HSE06 hybrid DFT gives KGaBr6 in P1 a calculated Eg (direct) of 3.455 eV.

r²SCANh gives CdI2-type SiS2 in P-3m1 a calculated Eg (direct) of 2.957 eV.

r2SCAN meta-GGA gives SnGeSeTe in R3m (-1% biaxial strain in the (10-10) plane) a calculated Eg (direct) of 0.508 eV.

rVV10 gives VS₂H in R3m (on the lattice of NbS2H) a calculated Eg (direct) of 1.014 eV.

DFT-LDA gives orthorhombic potassium metaaluminate (-1.6% biaxial strain in the (001) plane) a calculated Eg (direct) of 4.525 eV.

B3PW91 predicts that C6H8N10O10 in P-1 has a calculated Eg (direct) of 3.953 eV.

r²SCANh gives C₆H₆S₆ in P2₁/c (+0.8% uniaxial strain along [010]) a calculated Eg (direct) of 3.380 eV.

HSE06 hybrid DFT predicts that MgZn4Se2Te3 in R3m (+1% uniaxial strain along [11-20]) has a calculated Eg (direct) of 1.566 eV.

HSE06 hybrid DFT predicts that wolframite-type gallium orthotantalate in P2/c (+3% biaxial strain in the (001) plane) has a calculated Eg (direct) of 5.284 eV, an elastic strain energy of 20.32 meV/atom and an average of the two in-plane principal stresses (tension taken as positive) of 9.543 GPa.

M06-2X predicts that C7H5N3S6 in P-1 has a calculated Eg (direct) of 3.731 eV.

PBEsol+D3 predicts that SeOH₂ in Pca2₁ (at 1.5 GPa) has a calculated Eg (direct) of 2.179 eV.

SCAN0 gives Sr3SiO in Pnma (+2.4% biaxial strain in the (001) plane) a calculated Eg (direct) of 1.645 eV. In experiments on Sr3SiO (Pnma), the optical gap is 0.84 eV (from a Tauc plot for a direct gap, at room temperature, by diffuse reflectance, on a pressed powder).

DFT (PBEsol) gives Ba₂Sc₂O₅ in P4/mmm (at 6 GPa) (remark: doubtful: two programs disagree under PBEsol) a calculated Eg (direct) of 1.501 eV.

HSE06 hybrid DFT gives digallium trisulfide in I4₁md (+1% uniaxial strain along [001]) a calculated Eg (direct) of 3.676 eV, an elastic strain energy of 0.319 meV/atom and a uniaxial stress (tension positive) of 0.549 GPa. Experiment gives unstrained Ga2S3 (α, monoclinic, Cc) an optical gap of 3.44 eV.

DFT (PBEsol) gives LaAlHfO₅ in C2/c a calculated Eg (direct) of 3.725 eV.

CAM-B3LYP predicts that Hg₃Be₅S₇Se in P3m1 (+2.4% biaxial strain in the (10-10) plane) has a calculated Eg (direct) of 3.793 eV.